{"compound": "monoclinic promethia", "method": "HSE06", "remark": "4f levels left out", "calculated E_g [eV]": 5.20}
{"compound": "MgScAlO4", "space_group": "P2/m, monoclinic", "method": "r²SCAN", "calculated E_g [eV]": 4.78}
{"compound": "Be2AsBr", "space_group": "I-42d, tetragonal", "method": "HSE06", "calculated E_g [eV]": 3.00}
{"compound": "W4SbAs2Se8", "space_group": "P-1, triclinic", "method": "HSE06", "calculated E_g [eV]": 1.16}
{"compound": "Rh5Pt2", "space_group": "R-3m", "method": "r²SCAN", "calculated E_g [eV]": 0.00}
{"compound": "GaAlO3", "space_group": "R32, rhombohedral", "method": "HSE06", "calculated E_g [eV]": 6.06, "lab value": "GaAlO3 (alloy, R-3c): band gap 6.45 eV (film, XPS energy-loss onset)"}
{"compound": "SiC", "space_group": "P-3m1", "method": "HSE06", "calculated E_g [eV]": 1.25, "lab value": "SiC (6H, P63mc): band gap 3.0 eV (UV-Vis-NIR transmission)"}
{"compound": "tetragonal calcium titanium trioxide", "method": "HSE06", "calculated E_g [eV]": 3.84, "lab value": "CaTiO3 (perovskite, Pnma): band gap 3.49 eV (commercial sample)"}
{"compound": "KCu2PSe4", "space_group": "P3_121, trigonal", "method": "HSE06", "calculated E_g [eV]": 1.92}
{"compound": "NiTiTeO6", "space_group": "P312, trigonal", "method": "HSE06", "calculated E_g [eV]": 3.88}
{"compound": "K2Na4RaBa2O6", "space_group": "P-3m1, trigonal", "method": "r²SCAN+rVV10", "calculated E_g [eV]": 2.81}
{"compound": "BN", "space_group": "F-43m", "method": "r²SCAN+D4", "calculated E_g [eV]": 5.01, "lab value": "band gap 6.4 eV (zincblende, 300 K, indirect)"}